Relaxed structures from a DFT study of P on Y's site in Y3Al5O12 (Ia-3d)

They can include metastable forms and reference structures, such as a clean host or a free molecule. Learned potentials proposed many of the starting structures, and made any amorphous part.

A periodic cell (Al20O48PY11, charge -2), relaxed in r2SCAN with forces of up to 0.34 eV/Å left:
80
Lattice="6.0052 6.0052 -6.0052 6.0052 6.0052 6.0052 6.0052 -6.0052 -6.0052" pbc="T T T"
O 11.546 0.626 -10.266
Al 10.561 -0.036 -8.963
O 13.285 2.451 -8.582
O 9.395 1.21 -8.422
Al 12.004 3.006 -7.495
O 8.433 3.342 -7.24
O 7.817 -0.354 -6.623
O 6.561 -4.236 -6.464
O 11.393 1.798 -6.377
O 12.6 4.222 -6.363
Al 9.046 -1.477 -6.02
Al 6.017 -0.002 -6.005
Y 9.016 1.495 -6.003
Al 9.016 4.489 -6.029
Y 15.013 4.51 -5.98
O 6.61 1.789 -5.663
O 7.738 5.564 -5.541
O 10.229 -0.35 -5.358
O 13.797 6.371 -5.388
O 8.453 -2.542 -4.757
O 14.41 2.663 -4.785
O 9.625 3.372 -4.81
Y 6.083 -3.034 -4.544
Al 6 2.986 -4.504
Y 12.001 3 -4.5
O 6.392 -0.577 -4.216
O 12.35 0.625 -4.19
O 11.618 5.422 -4.217
O 8.667 1.19 -3.627
O 15.38 4.791 -3.59
P 7.515 6.77 -3.628
O 9.454 7.281 -3.583
O 4.758 2.397 -3.382
O 7.224 3.417 -3.377
O 13.228 8.389 -3.371
Al 3.03 -3.011 -3.029
Al 9.066 -2.939 -2.983
Y 4.499 0.011 -3.007
Al 7.515 0.015 -2.998
Y 10.51 0.023 -3.014
Al 8.98 3.031 -3.001
Al 14.999 3 -2.992
Al 10.459 5.961 -2.964
Y 13.511 6.012 -3.007
O 4.822 -2.41 -2.651
O 10.788 2.362 -2.657
O 13.198 3.626 -2.652
O 8.645 -1.199 -2.364
O 2.61 1.213 -2.422
O 9.511 4.677 -2.318
O 6.37 0.581 -1.785
O 11.644 6.6 -1.79
O 5.495 5.315 -1.668
Al 11.971 3.022 -1.531
Y 6.021 3.087 -1.535
Y 12.028 9.002 -1.499
O 8.388 2.601 -1.207
O 3.542 3.343 -1.209
O 9.63 8.654 -1.194
O 4.207 -0.363 -0.606
O 10.204 0.36 -0.609
O 11.463 4.221 -0.352
O 7.786 6.387 -0.409
Y 8.988 4.543 -0.088
Al 5.98 0.024 0.003
Al 11.982 -0.017 -0.035
Al 9.006 1.507 0.013
Al 6.029 5.998 -0.023
Al 9.014 7.512 0.023
Y 2.9 1.51 0.052
O 5.406 1.8 0.354
O 6.627 4.209 0.403
O 11.38 10.206 0.368
O 10.255 6.389 0.605
O 9.601 2.658 1.199
Al 6.012 2.988 1.497
O 8.646 4.787 2.427
O 4.819 3.619 2.645
Al 7.495 5.997 2.993
O 6.35 5.365 4.192

A periodic cell (Al20O48PY11, charge -1, atomic moments summing to 0.6 μB), relaxed in r2SCAN with forces of up to 0.24 eV/Å left:
80
Lattice="6.0052 6.0052 -6.0052 6.0052 6.0052 6.0052 6.0052 -6.0052 -6.0052" pbc="T T T"
O 11.63 0.678 -10.205
Al 10.563 -0.018 -8.963
O 13.253 2.328 -8.63
O 9.392 1.216 -8.424
Al 11.987 2.983 -7.492
O 8.429 3.342 -7.24
O 7.803 -0.366 -6.616
O 6.586 -4.207 -6.408
O 11.384 1.783 -6.375
O 12.619 4.2 -6.387
Al 9.022 -1.497 -6.004
Y 9.014 1.489 -6
Al 9.019 4.49 -6.032
Y 15.028 4.519 -5.976
O 6.605 1.788 -5.667
O 7.774 5.613 -5.57
O 13.792 6.374 -5.4
O 10.215 -0.375 -5.349
O 8.422 -2.619 -4.763
O 14.414 2.669 -4.779
O 9.626 3.37 -4.81
Y 5.994 -2.968 -4.566
Al 6.003 2.989 -4.507
Y 12 2.997 -4.502
O 6.383 -0.593 -4.226
O 12.353 0.62 -4.194
O 11.615 5.424 -4.231
O 8.662 1.192 -3.624
O 15.395 4.806 -3.602
O 9.346 7.241 -3.539
O 4.763 2.399 -3.381
O 7.226 3.436 -3.384
P 7.535 6.724 -3.353
O 13.234 8.393 -3.38
Y 4.497 0.025 -3.017
Al 7.507 0.017 -3.007
Y 10.512 0.029 -3.009
Al 8.981 3.029 -3.006
Al 15.007 3.014 -2.999
Al 10.468 5.949 -2.972
Y 13.516 6.017 -3.014
O 4.834 -2.413 -2.659
O 13.206 3.629 -2.653
O 10.797 2.36 -2.648
O 8.625 -1.22 -2.393
O 2.611 1.219 -2.409
O 9.486 4.689 -2.334
O 6.369 0.588 -1.793
O 11.636 6.613 -1.806
O 5.517 5.333 -1.68
Al 11.988 3.017 -1.53
Y 6.032 3.093 -1.54
Y 12.041 9.019 -1.502
O 8.388 2.604 -1.21
O 3.548 3.35 -1.212
O 9.605 8.663 -1.206
O 4.224 -0.375 -0.625
O 10.226 0.37 -0.579
O 11.442 4.229 -0.371
O 7.779 6.408 -0.43
Y 8.97 4.547 -0.1
Al 5.99 0.016 -0.011
Y 2.958 1.486 -0.023
Al 9.007 1.511 0.01
Al 6.021 5.991 -0.014
Al 12.012 6.017 -0.015
Al 9.014 7.523 0.027
O 5.379 1.794 0.358
O 6.631 4.208 0.397
O 11.399 10.223 0.375
O 10.248 6.39 0.598
O 9.614 2.666 1.196
Al 6.017 2.984 1.488
O 8.653 4.791 2.426
O 4.814 3.593 2.635
Al 9.025 2.998 2.979
Al 3.08 3.077 3.012
Al 7.498 5.996 2.994
O 6.347 5.381 4.194
Al 6.01 5.998 5.99

A periodic cell (Al20O48PY11, charge -1, atomic moments summing to 0.6 μB), relaxed in r2SCAN with forces of up to 0.25 eV/Å left:
80
Lattice="6.0052 6.0052 -6.0052 6.0052 6.0052 6.0052 6.0052 -6.0052 -6.0052" pbc="T T T"
O 11.558 0.652 -10.335
Al 10.597 0.001 -9.051
Al 9.031 2.976 -9.027
O 13.258 2.557 -8.643
O 9.415 1.192 -8.428
Al 12.036 3.007 -7.519
O 8.437 3.324 -7.249
O 7.816 -0.383 -6.629
O 6.657 -4.222 -6.415
O 11.425 1.78 -6.394
O 12.64 4.208 -6.361
Y 9.052 1.468 -6.059
Al 9.047 4.473 -6.052
Al 9.037 -1.522 -6.027
Al 6.018 -0.028 -6.011
Y 15.05 4.506 -6.022
Al 6.049 6.005 -6.003
Al 12.045 5.989 -6.014
O 6.641 1.789 -5.641
O 7.812 5.587 -5.588
O 10.245 -0.382 -5.412
O 13.838 6.366 -5.419
O 8.414 -2.618 -4.81
O 14.464 2.652 -4.785
O 9.639 3.331 -4.819
Y 6.056 -3.106 -4.483
Al 6.014 3.007 -4.537
Y 12.075 2.98 -4.52
O 6.396 -0.604 -4.23
O 12.383 0.617 -4.212
O 11.667 5.391 -4.22
O 9.507 7.31 -3.687
O 8.656 1.196 -3.632
O 15.423 4.78 -3.605
O 4.864 2.409 -3.362
O 7.304 3.648 -3.416
O 13.234 8.367 -3.368
Al 10.511 6.068 -3.062
Y 4.528 -0.032 -3
Al 7.536 -0.035 -3.016
Y 10.545 -0.049 -3.02
Al 9.114 2.89 -3.04
Al 3.047 3 -2.994
Y 13.551 5.979 -3.01
Al 9.007 8.974 -3.013
O 10.847 2.408 -2.652
P 7.652 5.256 -2.719
O 4.792 -2.41 -2.64
O 13.26 3.603 -2.64
O 9.351 4.778 -2.516
O 8.693 -1.206 -2.396
O 2.677 1.203 -2.444
O 6.415 0.584 -1.801
O 5.575 5.312 -1.76
O 11.642 6.573 -1.792
Y 6.016 2.994 -1.462
Al 12.05 3.009 -1.501
Y 12.033 9.004 -1.519
O 8.461 2.622 -1.263
O 3.625 3.319 -1.207
O 9.657 8.629 -1.211
O 10.248 0.365 -0.67
O 4.273 -0.396 -0.615
O 7.808 6.385 -0.454
O 11.403 4.203 -0.38
Al 9.053 1.49 -0.023
Y 8.986 4.511 0.034
Al 6.031 5.998 -0.02
Al 9.047 7.511 0.011
Y 2.994 1.447 0.076
O 5.464 1.773 0.347
O 6.624 4.196 0.396
O 11.416 10.213 0.353
O 10.258 6.371 0.613
O 9.584 2.641 1.197
Al 6.013 2.975 1.514
O 8.647 4.774 2.394
O 4.82 3.627 2.633
Al 7.527 6.003 2.993
O 6.378 5.372 4.176

A periodic cell (Al20O48PY11, charge +1, atomic moments summing to 0.7 μB), relaxed in r2SCAN with forces of up to 0.31 eV/Å left:
80
Lattice="6.0052 6.0052 -6.0052 6.0052 6.0052 6.0052 6.0052 -6.0052 -6.0052" pbc="T T T"
O 11.949 0.254 -10.16
Al 9.063 2.964 -9.012
Al 10.634 -0.086 -8.939
O 13.25 2.567 -8.644
O 9.482 1.177 -8.434
Al 12.042 2.995 -7.497
O 8.447 3.338 -7.224
O 7.81 -0.364 -6.648
O 11.444 1.768 -6.377
O 6.636 -4.282 -6.309
O 12.621 4.217 -6.343
Al 9.033 -1.491 -6.025
Y 9.068 1.455 -6.048
Al 9.183 4.401 -6.049
Y 14.997 4.499 -6.039
O 6.621 1.775 -5.656
O 10.244 -0.376 -5.384
O 13.814 6.395 -5.424
O 7.956 5.447 -5.182
O 8.411 -2.593 -4.818
O 14.459 2.652 -4.783
O 9.683 3.279 -4.804
Al 5.899 2.96 -4.592
Y 12.086 2.954 -4.503
Y 6.09 -2.961 -4.445
O 6.408 -0.615 -4.229
O 12.384 0.599 -4.178
O 11.637 5.401 -4.222
O 9.395 7.3 -3.726
O 8.632 1.23 -3.602
O 15.443 4.781 -3.604
P 7.596 5.362 -3.61
O 7.143 3.803 -3.543
O 13.261 8.353 -3.352
O 4.838 2.39 -3.347
Al 10.459 6.091 -3.093
Y 4.54 -0.008 -2.999
Al 7.526 -0.018 -2.999
Y 10.537 -0.048 -3.038
Al 9.129 2.902 -3.028
Al 3.035 2.997 -2.996
Y 13.547 5.978 -3.019
Al 8.995 8.985 -3.003
O 9.083 4.88 -2.825
O 4.801 -2.392 -2.611
O 10.84 2.426 -2.607
O 13.267 3.581 -2.61
O 8.696 -1.189 -2.392
O 2.67 1.206 -2.395
O 6.404 0.601 -1.789
O 11.586 6.562 -1.812
O 5.654 5.27 -1.694
Y 6.008 3.038 -1.458
Al 12.066 2.977 -1.462
Y 12.012 8.962 -1.529
O 8.445 2.714 -1.277
O 3.629 3.35 -1.204
O 9.636 8.625 -1.222
O 4.234 -0.354 -0.61
O 10.231 0.394 -0.587
O 11.404 4.207 -0.387
O 7.831 6.347 -0.437
Al 11.935 -0.018 -0.064
Al 6.035 0.001 -0.001
Y 3.051 1.536 0.031
Al 9.008 1.537 -0.027
Al 6.073 5.993 -0.02
Al 12.012 5.986 -0.019
Al 9.032 7.504 0
Y 8.978 4.544 0.1
O 11.395 10.206 0.293
O 5.43 1.791 0.357
O 6.659 4.181 0.426
O 10.265 6.384 0.628
O 9.661 2.601 1.217
Al 6.036 2.971 1.524
O 8.662 4.768 2.41
O 4.825 3.607 2.641
Al 7.544 6.002 3.007
O 6.439 5.4 4.257

A periodic cell (Al20O48PY11, charge -2), relaxed in r2SCAN with forces of up to 0.13 eV/Å left:
80
Lattice="6.0052 6.0052 -6.0052 6.0052 6.0052 6.0052 6.0052 -6.0052 -6.0052" pbc="T T T"
O 11.529 0.676 -10.351
Al 10.59 0.02 -9.055
O 13.257 2.576 -8.652
O 9.4 1.211 -8.441
Al 12.035 3.009 -7.523
O 8.435 3.33 -7.244
O 7.823 -0.379 -6.639
O 6.657 -4.222 -6.424
O 11.405 1.795 -6.393
O 12.646 4.205 -6.362
Y 9.044 1.476 -6.058
Al 9.041 -1.518 -6.034
Al 9.044 4.483 -6.045
Y 15.057 4.499 -6.022
Al 6.057 6.004 -5.995
O 6.63 1.773 -5.66
O 7.816 5.608 -5.613
O 10.23 -0.374 -5.388
O 13.85 6.352 -5.408
O 8.415 -2.612 -4.814
O 14.473 2.66 -4.782
O 9.659 3.338 -4.826
Y 6.047 -3.099 -4.492
Al 6.029 2.99 -4.535
Y 12.069 2.985 -4.521
O 6.401 -0.597 -4.237
O 12.378 0.633 -4.206
O 11.672 5.398 -4.233
O 8.672 1.184 -3.655
O 9.538 7.324 -3.705
O 15.423 4.787 -3.608
O 7.325 3.561 -3.452
O 4.86 2.408 -3.366
O 13.223 8.372 -3.367
Al 10.498 6.051 -3.066
Y 4.527 -0.02 -3.016
Al 7.543 -0.032 -3.023
Y 10.544 -0.045 -3.014
Al 9.107 2.894 -3.043
Al 3.06 3.003 -2.991
Y 13.546 5.986 -3.013
Al 9.008 8.969 -3.02
O 10.853 2.386 -2.659
O 13.258 3.61 -2.65
O 4.79 -2.405 -2.642
O 9.439 4.737 -2.471
P 7.62 5.165 -2.469
O 8.695 -1.205 -2.394
O 2.672 1.205 -2.449
O 6.419 0.563 -1.808
O 11.643 6.572 -1.802
O 5.497 5.351 -1.722
Al 12.051 3.007 -1.511
Y 6.103 3.05 -1.479
Y 12.03 9.003 -1.514
O 8.487 2.537 -1.272
O 3.615 3.324 -1.212
O 9.655 8.627 -1.21
O 10.26 0.342 -0.664
O 4.278 -0.397 -0.618
O 11.433 4.197 -0.379
O 7.775 6.439 -0.445
Y 8.923 4.495 -0.061
Al 6.046 -0.006 -0.021
Al 9.076 1.47 -0.006
Al 6.009 6.007 -0.004
Al 12.014 5.969 -0.017
Al 9.049 7.514 0.018
Y 3.008 1.454 0.067
O 5.485 1.778 0.33
O 6.598 4.22 0.445
O 11.426 10.206 0.359
O 10.248 6.358 0.596
O 9.572 2.655 1.189
Al 5.995 2.97 1.516
O 8.643 4.78 2.403
O 4.813 3.628 2.643
Al 9.023 2.994 2.973
Al 7.522 6.004 2.992
O 6.375 5.366 4.173

A periodic cell (Al40O96PY23, charge -2), relaxed in r2SCAN with forces of up to 0.18 eV/Å left:
160
Lattice="0 0 -12.0104 0 12.0104 0 12.0104 0 0" pbc="T T T"
Al 5.977 0.015 -11.991
Y 9.019 4.495 -12.005
Y 2.998 7.51 -12
Y 9.001 10.506 -11.999
Y 2.881 1.5 -11.944
O 0.585 7.785 -11.681
O 11.364 10.202 -11.652
O 5.406 1.801 -11.626
O 6.62 4.218 -11.64
O 1.729 11.566 -11.586
O 7.784 0.368 -11.401
O 4.244 5.65 -11.428
O 10.219 6.372 -11.414
O 9.593 2.64 -10.811
O 2.45 3.467 -10.76
O 8.384 8.631 -10.801
O 3.628 9.378 -10.812
Y 0.078 2.956 -10.551
Al 6.019 3.006 -10.502
Y 5.984 9.024 -10.503
Al 11.999 8.989 -10.521
O 11.524 0.636 -10.273
O 0.384 5.421 -10.238
O 6.391 6.599 -10.227
O 5.616 11.423 -10.209
P 1.523 0.804 -9.596
O 3.444 1.286 -9.568
O 8.654 4.784 -9.609
O 2.681 7.188 -9.645
O 9.368 10.789 -9.609
O 7.228 2.397 -9.371
O 4.831 3.649 -9.359
O 10.763 8.396 -9.391
O 1.221 9.41 -9.397
Y 7.506 0 -9.007
Al 9.036 2.983 -9.021
Al 3.076 3.082 -8.986
Al 1.518 6.019 -9.021
Y 4.523 6.037 -9
Al 7.516 5.994 -9.007
Y 10.53 6.011 -9.017
Al 2.98 9.042 -9.006
Al 9.001 9.007 -9.007
Al 4.456 11.97 -8.957
Al 10.555 11.974 -8.969
O 10.825 3.587 -8.663
O 1.279 2.43 -8.587
O 4.81 8.35 -8.641
O 7.206 9.612 -8.647
O 9.383 1.206 -8.408
O 2.652 4.814 -8.371
O 8.637 7.21 -8.406
O 3.505 10.683 -8.323
O 5.641 0.609 -7.783
O 6.39 5.402 -7.781
O 0.375 6.579 -7.803
O 11.498 11.327 -7.676
Y 0.029 9.107 -7.551
Y 6.027 2.996 -7.495
Al 11.999 2.993 -7.499
Al 5.995 9.008 -7.506
O 3.634 2.657 -7.198
O 8.417 3.368 -7.231
O 2.386 8.61 -7.214
O 9.562 9.353 -7.216
O 10.223 5.624 -6.622
O 4.228 6.381 -6.586
O 7.801 11.647 -6.606
O 1.779 0.391 -6.403
O 11.381 1.79 -6.378
O 0.606 4.208 -6.376
O 6.612 7.792 -6.372
O 5.446 10.221 -6.35
Y 2.97 10.551 -6.097
Al 6.01 0 -5.999
Al 3.015 1.512 -5.979
Y 9.024 1.49 -6.016
Y 3.014 4.516 -5.99
Al 9.008 4.5 -6.013
Al 0.004 6.013 -6.026
Al 6.014 6.012 -6.001
Al 3.005 7.519 -5.994
Y 9.018 7.509 -6.017
Al 9.014 10.508 -6.002
Al 0.017 11.999 -6.031
O 11.401 7.787 -5.661
O 6.628 1.796 -5.627
O 5.413 4.222 -5.625
O 0.615 10.213 -5.606
O 4.25 0.385 -5.394
O 7.798 5.632 -5.399
O 1.793 6.372 -5.395
O 10.198 11.642 -5.342
O 2.416 2.67 -4.778
O 9.599 3.371 -4.795
O 3.613 8.656 -4.791
O 8.396 9.371 -4.788
Y 0.006 2.984 -4.513
Al 6.009 3.002 -4.495
Y 5.997 9.02 -4.505
Al 12.005 8.989 -4.519
O 0.321 0.637 -4.188
O 11.637 5.402 -4.234
O 5.645 6.611 -4.212
O 6.374 11.411 -4.204
O 8.617 1.222 -3.597
O 3.379 4.797 -3.597
O 9.37 7.211 -3.613
O 2.626 10.799 -3.578
O 4.79 2.403 -3.367
O 7.214 3.615 -3.361
O 1.209 8.387 -3.38
O 10.782 9.58 -3.383
Al 1.476 0.001 -3.011
Y 4.479 0.005 -2.996
Al 7.496 0.002 -2.988
Al 2.994 3.002 -2.993
Al 8.994 3.002 -3.006
Y 1.502 6.011 -3.011
Al 4.51 6.01 -3
Y 7.507 6.003 -3.001
Al 10.507 5.999 -3.017
Al 3 9.016 -3.018
Al 9 9.003 -3.007
Y 10.489 12.004 -3.021
O 10.769 2.421 -2.655
O 1.202 3.628 -2.647
O 7.217 8.399 -2.63
O 4.794 9.618 -2.627
O 2.61 1.222 -2.419
O 9.374 4.791 -2.402
O 3.379 7.222 -2.41
O 8.621 10.785 -2.398
O 6.364 0.611 -1.778
O 5.639 5.399 -1.787
O 11.636 6.597 -1.803
O 0.321 11.368 -1.828
Y 5.984 2.989 -1.486
Al 11.983 3.022 -1.535
Al 6.009 9.016 -1.497
Y 12.008 9.014 -1.514
O 8.396 2.633 -1.215
O 3.592 3.368 -1.217
O 9.601 8.63 -1.22
O 2.411 9.344 -1.231
O 10.194 0.358 -0.635
O 1.799 5.64 -0.623
O 7.795 6.367 -0.612
O 4.211 11.656 -0.597
O 0.554 1.774 -0.463
O 11.411 4.225 -0.381
O 5.414 7.795 -0.37
O 6.599 10.233 -0.363
Al 9.001 1.495 0
Al 3.029 4.524 -0.016
Al 0.004 6.004 -0.009
Al 6.015 6.008 0
Al 9.002 7.504 -0.001
Al 3.01 10.494 -0.027
Al 11.978 11.988 -0.029

A periodic cell (Al40O96PY23, charge -1, atomic moments summing to 0.6 μB), relaxed in r2SCAN with forces of up to 0.12 eV/Å left:
160
Lattice="0 0 -12.0104 0 12.0104 0 12.0104 0 0" pbc="T T T"
Al 0.013 0.008 -11.993
Y 9.021 4.496 -12.005
Al 0.004 5.991 -11.992
Y 2.969 1.465 -11.939
O 5.44 1.783 -11.661
O 6.609 4.219 -11.643
O 0.621 7.808 -11.63
O 11.382 10.22 -11.647
O 1.782 11.598 -11.589
O 7.798 0.359 -11.409
O 4.225 5.63 -11.423
O 10.227 6.385 -11.393
O 9.569 2.646 -10.799
O 2.385 3.395 -10.805
O 8.42 8.638 -10.792
O 3.612 9.346 -10.812
Y 0.023 2.898 -10.467
Al 6 2.999 -10.512
Y 6.039 9.005 -10.529
Al 11.989 9.021 -10.534
O 11.528 0.651 -10.317
O 0.37 5.422 -10.214
O 6.386 6.615 -10.233
O 5.636 11.39 -10.232
O 3.472 1.314 -9.688
O 8.634 4.792 -9.615
O 2.633 7.199 -9.624
O 9.384 10.796 -9.61
O 7.205 2.385 -9.37
O 4.806 3.648 -9.377
O 10.838 8.434 -9.356
O 1.277 9.669 -9.418
Al 4.483 0.072 -9.078
Al 10.561 0.016 -9.026
Al 2.973 2.974 -9.009
Al 9 2.996 -9.01
Al 1.504 5.981 -8.993
Y 4.522 5.958 -9.021
Al 7.518 6.013 -9.015
Y 10.52 5.981 -9.003
Al 3.091 8.884 -9.038
Al 9.024 9.022 -9.004
Y 7.521 12.005 -9.009
P 1.641 11.257 -8.757
O 4.823 8.398 -8.652
O 1.22 2.58 -8.618
O 10.763 3.613 -8.624
O 7.23 9.608 -8.646
O 3.312 10.786 -8.542
O 9.375 1.213 -8.406
O 2.671 4.816 -8.376
O 8.656 7.225 -8.416
O 5.608 0.575 -7.806
O 6.386 5.415 -7.795
O 0.376 6.608 -7.782
O 11.509 11.323 -7.726
Y 5.992 2.995 -7.514
Al 12.001 3.021 -7.496
Al 6.024 9.011 -7.51
Y 11.994 9.034 -7.457
O 2.435 8.641 -7.261
O 3.626 2.631 -7.207
O 8.386 3.372 -7.218
O 9.594 9.354 -7.207
O 10.218 5.638 -6.604
O 4.23 6.384 -6.61
O 7.781 11.632 -6.616
O 1.763 0.391 -6.426
O 11.38 1.795 -6.373
O 6.619 7.798 -6.378
O 5.367 10.217 -6.403
O 0.586 4.231 -6.343
Al 11.995 0.011 -6.012
Al 3.004 1.517 -5.982
Y 9.009 1.498 -6.018
Y 2.998 4.504 -6.015
Al 9.003 4.499 -6.008
Al 6.007 6.005 -6.009
Al 12.009 6.004 -5.997
Al 3.011 7.511 -6.019
Y 9.005 7.502 -6.003
Y 2.926 10.537 -5.968
Al 9.005 10.51 -6.007
Al 5.985 12.003 -6.02
O 6.598 1.779 -5.647
O 5.407 4.221 -5.639
O 11.397 7.793 -5.634
O 0.59 10.209 -5.592
O 4.219 0.364 -5.399
O 7.791 5.636 -5.402
O 1.791 6.389 -5.406
O 10.202 11.642 -5.375
O 2.404 2.664 -4.778
O 9.607 3.372 -4.792
O 3.592 8.643 -4.796
O 8.394 9.374 -4.794
Y -0.001 2.99 -4.496
Al 6.006 2.999 -4.511
Y 5.997 9.017 -4.514
Al 11.994 8.99 -4.482
O 0.328 0.626 -4.191
O 11.64 5.418 -4.206
O 5.637 6.613 -4.225
O 6.367 11.392 -4.233
O 8.625 1.219 -3.614
O 3.373 4.79 -3.606
O 9.374 7.217 -3.606
O 2.618 10.787 -3.602
O 4.795 2.393 -3.377
O 7.219 3.61 -3.381
O 1.208 8.385 -3.367
O 10.779 9.591 -3.364
Al 1.48 0.001 -3
Y 4.493 0.005 -3.001
Y 10.498 0.002 -2.996
Al 3.001 2.996 -2.993
Al 9.004 3.002 -3.003
Y 1.501 5.994 -3.001
Al 4.509 5.998 -3.013
Y 7.508 6 -3.007
Al 10.508 6.009 -2.989
Al 3.001 8.996 -3.013
Al 8.999 9.006 -3.004
Al 7.5 12.004 -3.022
O 10.786 2.419 -2.627
O 1.211 3.618 -2.627
O 7.215 8.394 -2.646
O 4.791 9.606 -2.644
O 2.631 1.208 -2.424
O 9.372 4.794 -2.397
O 3.379 7.211 -2.411
O 8.622 10.785 -2.413
O 6.377 0.598 -1.805
O 5.642 5.4 -1.796
O 11.641 6.609 -1.772
O 0.334 11.373 -1.817
Y 6.002 2.994 -1.502
Al 12.005 3.014 -1.49
Y 0.003 9.019 -1.503
Al 6.009 9.005 -1.514
O 8.399 2.633 -1.22
O 3.612 3.355 -1.217
O 9.606 8.637 -1.217
O 2.418 9.34 -1.241
O 10.204 0.367 -0.656
O 1.791 5.638 -0.612
O 7.798 6.376 -0.608
O 4.25 11.622 -0.615
O 0.615 1.786 -0.398
O 5.409 7.788 -0.382
O 6.625 10.211 -0.379
O 11.403 4.216 -0.347
Al 9.012 1.498 -0.004
Al 3.003 4.49 -0.012
Al 6.014 5.997 -0.008
Y 3.017 7.487 -0.033
Al 9.013 7.505 -0.001
Al 3.022 10.488 -0.042
Y 9.021 10.52 -0.002
Al 6.015 12.008 -0.013

A periodic cell (Al40O96PY23, charge -2), relaxed in r2SCAN with forces of up to 0.12 eV/Å left:
160
Lattice="0 0 -12.0104 0 12.0104 0 12.0104 0 0" pbc="T T T"
Al 0.014 0.01 -11.984
Y 9.019 4.5 -12.001
Al 0.001 5.995 -11.991
Al 9.007 7.508 -12.004
Y 9.023 10.522 -12.002
Y 2.967 1.459 -11.926
O 5.443 1.787 -11.665
O 6.609 4.218 -11.644
O 0.609 7.799 -11.64
O 11.381 10.219 -11.638
O 1.779 11.614 -11.614
O 7.796 0.362 -11.41
O 4.228 5.626 -11.431
O 10.222 6.386 -11.392
O 9.56 2.656 -10.8
O 2.383 3.399 -10.804
O 8.415 8.64 -10.788
O 3.632 9.347 -10.818
Y 0.021 2.901 -10.464
Al 5.994 3 -10.511
Y 6.028 9.01 -10.524
Al 12.001 9.014 -10.523
O 11.498 0.677 -10.334
O 0.371 5.428 -10.215
O 6.389 6.608 -10.235
O 5.635 11.398 -10.233
O 3.499 1.33 -9.695
O 8.637 4.798 -9.613
O 2.652 7.182 -9.648
O 9.379 10.804 -9.612
O 7.201 2.394 -9.37
O 4.806 3.658 -9.377
O 10.828 8.433 -9.355
O 1.295 9.579 -9.441
Al 4.459 0.051 -9.068
Al 10.556 0.032 -9.032
Al 2.975 2.971 -9.009
Al 8.997 3.004 -9.009
Al 1.512 5.985 -8.996
Y 4.521 5.966 -9.017
Al 7.519 6.015 -9.011
Y 10.528 6.002 -8.996
Al 3.079 8.895 -9.037
Al 9.032 9.027 -8.997
Y 7.51 12.008 -9.008
O 4.83 8.37 -8.657
O 1.218 2.599 -8.619
O 10.76 3.615 -8.622
O 7.226 9.611 -8.649
O 3.398 10.741 -8.476
P 1.594 11.172 -8.48
O 9.362 1.226 -8.413
O 2.677 4.818 -8.372
O 8.653 7.226 -8.41
O 5.608 0.581 -7.809
O 6.39 5.412 -7.793
O 0.383 6.588 -7.78
O 11.453 11.363 -7.698
Y 5.986 2.987 -7.515
Al 11.997 3.023 -7.493
Al 6.021 9.004 -7.513
Y 0.066 9.079 -7.466
O 2.456 8.55 -7.263
O 3.628 2.631 -7.204
O 8.381 3.378 -7.214
O 9.58 9.362 -7.205
O 10.218 5.639 -6.603
O 4.242 6.361 -6.593
O 7.781 11.64 -6.617
O 1.732 0.443 -6.415
O 11.359 1.81 -6.364
O 6.617 7.791 -6.377
O 5.395 10.21 -6.397
O 0.587 4.229 -6.336
Y 2.87 10.517 -6.055
Al 11.975 0.019 -5.992
Al 3.008 1.519 -5.974
Y 9.001 1.5 -6.019
Y 2.996 4.498 -6.014
Al 9.002 4.505 -6.006
Al 0.002 6.011 -5.998
Al 6.014 6 -6.006
Al 3.027 7.488 -5.996
Y 9.02 7.515 -6.01
Al 9.003 10.515 -6.005
Al 5.975 11.995 -6.025
O 6.595 1.776 -5.645
O 5.414 4.214 -5.637
O 11.408 7.79 -5.63
O 0.559 10.233 -5.541
O 4.211 0.355 -5.407
O 7.794 5.64 -5.396
O 1.797 6.373 -5.387
O 10.184 11.653 -5.349
O 2.41 2.67 -4.771
O 9.598 3.378 -4.787
O 3.59 8.641 -4.792
O 8.393 9.377 -4.79
Al 6.006 2.993 -4.509
Y 12.007 2.995 -4.494
Y 5.983 9.022 -4.521
Al 11.982 8.986 -4.472
O 0.318 0.645 -4.177
O 11.635 5.415 -4.204
O 5.637 6.611 -4.22
O 6.362 11.395 -4.232
O 8.615 1.226 -3.605
O 3.377 4.789 -3.597
O 9.372 7.218 -3.603
O 2.607 10.786 -3.586
O 4.793 2.391 -3.377
O 7.215 3.612 -3.379
O 1.201 8.38 -3.359
O 10.768 9.584 -3.351
Al 1.473 -0.001 -2.997
Y 10.491 0.005 -2.989
Al 3 2.995 -2.988
Al 8.998 3.006 -3
Y 1.5 5.996 -2.998
Al 4.508 6 -3.008
Y 7.506 6.005 -3.007
Al 10.506 6.01 -2.989
Al 2.994 9.005 -3.016
Al 8.992 9.008 -3
Y 4.477 12.005 -3.014
Al 7.492 12.006 -3.019
O 10.779 2.429 -2.622
O 1.209 3.621 -2.624
O 7.211 8.393 -2.645
O 4.788 9.608 -2.641
O 2.625 1.21 -2.427
O 9.367 4.798 -2.394
O 3.378 7.212 -2.409
O 8.613 10.787 -2.41
O 6.368 0.599 -1.804
O 5.643 5.399 -1.795
O 11.636 6.606 -1.772
O 0.321 11.373 -1.817
Y 5.997 2.99 -1.501
Al 12.002 3.02 -1.487
Y 0.001 9.024 -1.493
Al 6.006 9.007 -1.513
O 8.394 2.637 -1.218
O 3.611 3.354 -1.216
O 9.596 8.639 -1.211
O 2.414 9.338 -1.232
O 10.197 0.369 -0.659
O 1.79 5.636 -0.612
O 7.796 6.378 -0.607
O 4.247 11.621 -0.611
O 0.612 1.795 -0.399
O 5.412 7.786 -0.382
O 6.624 10.211 -0.379
O 11.398 4.221 -0.346
Al 9.01 1.501 -0.002
Al 3.002 4.49 -0.012
Al 6.013 5.997 -0.007
Y 3.015 7.491 -0.023
Al 3.013 10.491 -0.029
Al 6.009 12.008 -0.011
